Simulation summary

compound, space group, case, method, remark, result, measured
CuAl2-type AgIn2, -, "substitutional Ga impurity at the Ag site (GaAg), 1-in-8 replacement", SG4, -, average DOS within approximately ±0.4 eV of the Fermi level 0.361 states/eV per atom, -
La2Rh4AgAs3, C222, "Pt substituting for Rh (site 2 of 3), 1 in 12", r²SCAN, -, energy of substitution 0.41 eV, -
tetragonal Sc6CuAuAl4, I4/mmm, -, WC, doubtful: it includes the strain energy of another functional's geometry, formation energy per atom -0.49 eV per atom, -
monoclinic Hg4BiS2Cl5, P21, "substitutional Pb impurity at the Hg site (PbHg) (site 2 of 4), 1-in-8 replacement", HLE17, -, computed maximum gap around the Fermi energy 2.319 eV; computed highest occupied to lowest unoccupied eigenvalue gap 2.319 eV, "undoped Hg4BiS2Cl5 (P21): band gap 2.52 eV (powder, diffuse reflectance)"